* ordoñezite (zinc antimonate), (1 0 0) slab, film thickness 4.7 Å: rev-vdW-DF2 calculated smallest direct gap 1.575 eV; vs observed: bulk ZnSb2O6 (P42/mnm): band gap = 3.35 eV (powder, UV-vis diffuse reflectance)
* AgAu (space group P63/mmc): PBE energy of formation 0.0 eV/atom; vs observed: Ag0.5Au0.5 (alloy, Fm-3m): formation enthalpy = -0.95 kcal/mol, or -0.0412 eV/atom (solid solution)
* Ge3SSeTe (space group P3m1), (11-20) slab, film thickness 6.0 Å: PBE (remark: doubtful: the cells may differ in a second way, such as a distortion that only some of them made, so their differences needn't come from the stated change) calculated smallest direct gap 0.557 eV
* TlAgTe (space group Pnma): LDA (remark: doubtful: it includes the strain energy of another functional's geometry) energy of formation -0.1 eV/atom; vs observed: formation enthalpy = -62.8 kJ/mol, or -0.217 eV/atom (298 K, EMF)
* portlandite (CaH2O2), two-dimensional (2D) nanosheet, layer count 1: r2SCAN+D3(BJ) cleavage energy 0.5 J/m2
* Al6CuIrMo (space group I4mm), (1 0 0) slab, film thickness 4.0 Å: LDA density of states within about 0.2 eV of the Fermi level 0.601 states/eV per atom
* CrTiN2 (space group P-6): PET-OMat-S (machine-learned potential) energy of formation -0.8 eV/atom
* Ba2S3 (space group I41md), Ba-site Y (5-fold site), Y doping level: 25%: PBE lattice constant c 15.36 Å, mean distance from the doped site to its 5 nearest neighbours 2.822 Å, change in volume per atom -7.537 %
* wurtzite germanium carbide, (10-10) slab, 16.9 Å thick hydrogen-passivated film: PBE distance between the film's outermost nuclei other than H 14.97 Å, shortest distance between two atoms other than H 1.978 Å
* gadolinium scandium oxide (space group Pnma), (1 0 0) slab, film thickness 11.5 Å: r²SCAN largest spin moment on one atom 6.870 μB
* 4H-NbSe2 (space group P-6m2): LDA (remark: doubtful) density of states within about 0.4 eV of the Fermi level 0.707 states/eV per atom
* VTa4TiC4 (space group C2/m): PET-OMAD-S (machine-learned potential) shear modulus (Hill average) 129.4 GPa, Young's modulus (Hill average) 328.2 GPa